DFT-PBEsol run on ZrScN2 in Pmmn, (2,2) superlattice finished: bulk modulus = 242 GPa
DFT-PBE run on rock salt sodium chloride in Fm-3m finished: bulk modulus = 24 GPa; vs measured: bulk modulus = 24.7 GPa (halite, adiabatic)
PET-MAD-S 1.6 (machine-learned potential) run on ordered Hf0.5Ti0.5N in R3m finished: bulk modulus = 187 GPa
DFT-PBEsol run on rock-salt CaS in Fm-3m, +2.4% biaxial strain in the (001) plane finished: bulk modulus = 52 GPa; vs measured: CaS (Fm-3m): bulk modulus = 64 GPa (high-pressure equation of state)
DFT-PBEsol run on chalcopyrite lithium indium telluride finished: bulk modulus = 26 GPa
DFT-PBEsol run on CdMg2Bi2 in P-3m1 finished: bulk modulus = 41 GPa
DFT-PBEsol run on half-Heusler hafnium nickel tin finished: bulk modulus = 141 GPa
PET-OMAD-S (machine-learned potential) run on MgBNi3 in Pm-3m finished: bulk modulus = 156 GPa
DFT-PBEsol run on Ge3Si in P-4m2, +4.5% uniaxial strain along [001] finished: bulk modulus = 67 GPa
DFT-PBEsol run on TaVC in P3m1 finished: bulk modulus = 250 GPa
DFT-PBEsol run on CsCl-type cobalt aluminide finished: bulk modulus = 195 GPa; vs measured: bulk modulus = 162 GPa (CsCl type)
PET-OMAD-S (machine-learned potential) run on NbFeSb in F-43m finished: bulk modulus = 153 GPa